When tetragonal iron orthotantalate (FeTaO₄) (P-42₁m, #113) is calculated with HSE06 hybrid DFT, the theoretical least direct gap is 3.65 eV.
We ran r2SCAN+U on monoclinic Fe₂Mn₃O₂F₈ (P2₁, #4) and found that its volume is 12.3 Å³ per atom.
When Ba2SeBr3 (P-1) is calculated with rev-vdW-DF2, the volume is 34.5 Å³ per atom.
When orthorhombic silver orthomolybdate (Ag₂MoO₄) (Fddd, #70) is calculated with GGA-PBE, the energy of formation is -1.19 eV per atom. In experiments on Ag2MoO4 (Fd-3m), the formation enthalpy is -840.9 kJ/mol.
We ran GGA-PBE on cubic iron disulphide and found that its net moment is 0.00 μB per atom.
When ThNiSb (P-62m) is calculated with r2SCAN meta-GGA (remark: the magnetic order is undecided), the net moment is 0.09 μB per atom.
We ran GGA-PBE on AlCrO2 (P2/c) and found that its theoretical band gap is 0.00 eV.
We ran r2SCAN meta-GGA on tetragonal CuMn₂NaAs₂ (I4₁md, #109) and found that its largest altermagnetic splitting is 0.49 eV, its mean altermagnetic splitting is 0.130 eV and its lead of the best altermagnetic order over the best other is 5.1 meV per magnetic atom.
When tetragonal FeMnCu₂S₄ (I-42m, #121) is calculated with r2SCAN meta-GGA, the energy of formation is -0.51 eV per atom.
We ran r2SCAN meta-GGA on tetragonal Ga₄AuPd₃Eu₂ (P-4m2, #115) (remark: the magnetic order is undecided) and found that its net moment is 0.00 μB per atom.
When ZrRu2 (P63/mmc) is calculated with GGA-PBE, the volume is 16.6 Å³ per atom. In the lab, ZrRu2 (P63/mmc) shows a volume of 16.23 Å³/atom (diffraction).
We ran GGA-PBE on monoclinic In₂Tl₅Cs₇ (Cm, #8) and found that its volume is 57.0 Å³ per atom.